Simulation summary

LaBiS3 (space group P21/m)
functional: r2SCAN
V/N: 26.4 A^3/atom

orthorhombic Cu$_3$VO$_4$ (copper(I) vanadate) (space group Pmn2$_1$)
functional: r2SCAN
V/N: 11.1 A^3/atom

hexagonal Na$_2$O$_2$ (sodium peroxide) (space group P$\bar{6}$2m)
functional: r2SCAN+rVV10
V/N: 12.0 A^3/atom
lab value: volume 12.40 Å³/atom (diffraction)

Y9C4OI8 (space group Pmmn)
functional: r2SCAN+rVV10
V/N: 27.4 A^3/atom
lab value: volume 27.47 Å³/atom (diffraction)